Crystal, Symmetry, System, experiment, Method, Remark, Result
YRhTe (yttrium rhodium telluride), F-43m, -, -, r²SCAN, -, enthalpy of formation -1.26 eV per atom
S₂Sb₂Se, R-3m, -, "S2Sb2Se (alloy, Pnma): band gap 1.42 eV (film, optical transmission)", DSH, -, calculated lowest direct bandgap 1.033 eV
Mg₂STe, P3m1, -, -, WC, -, calculated lowest direct bandgap 1.465 eV
CuAu-ordered AlGaN₂, -, +3.38% shear strain between [100] and [001], -, GGA-PBEsol, doubtful: two programs disagree under PBEsol, lattice contribution to the c-axis thermal conductivity at 300 K 106.2 W/mK
AgGa₂NaS₂Te₂, C2, -, -, GGA-PBEsol, -, hole effective mass mh* harmonically averaged over directions 0.298 m0
Ta-V compound Ta₅V, P4/mmm, -, -, PBEsol+DMFT, -, max. long-lived d moment (PM state) 0.551 μB; largest instantaneous d-shell magnetic moment 1.930 μB; quasiparticle mass enhancement factor m*/mb 1.145
B₇N₄P₃, I-4m2, -, -, r²SCAN, -, "softest optical mode frequency at q = 0 (negative if unstable) 193.0 1/cm; κl,avg (300 K) 102.0 W/mK; in-plane (⊥ c) lattice thermal conductivity at 300 K 123.5 W/mK; mean phonon thermal conductivity κph at 300 K, excluding phonon-isotope scattering 110.8 W/mK"
AsSb₃Sc₄, Cmmm, -, -, GGA-PBEsol, -, D(E) averaged from about 0.2 eV below to about 0.2 eV above EF 0.185 states/eV per atom; G_VRH 41.58 GPa; aggregate Young's modulus Y (VRH) 105.7 GPa; Poisson's ratio (Voigt–Reuss–Hill average) 0.271; polycrystalline longitudinal elastic wave velocity vl 4.886 km s⁻¹; polycrystalline transverse sound velocity 2.740 km s⁻¹